Cr3NaN (P-4m2, tetragonal) / DFT (PBEsol) / computed band gap: 0.00 eV
2H-WTe2 (P63/mmc) / PBE0 / computed band gap: 2.09 eV; vs experimental value: WTe2 (1T', 6-layer polytype): band gap 0.06 eV (quantum spin Hall monolayer on bilayer graphene/6H-SiC, ARPES)
CdZnSSe (P3m1, trigonal), +1% biaxial strain in the (0001) plane / HSE06@PBE / computed band gap: 1.46 eV; vs experimental value: Cd0.5Zn0.5S0.5Se0.5 (wurtzite, P63mc): band gap 2.43 eV (film, 300 K, optical transmission)
MgO (Fm-3m, cubic), +3% biaxial strain in the (111) plane, other dimensions held / DFT (PBEsol) / computed band gap: 3.95 eV; vs experimental value: unstrained MgO (Fm-3m): band gap 8.0 eV (probably optical gap)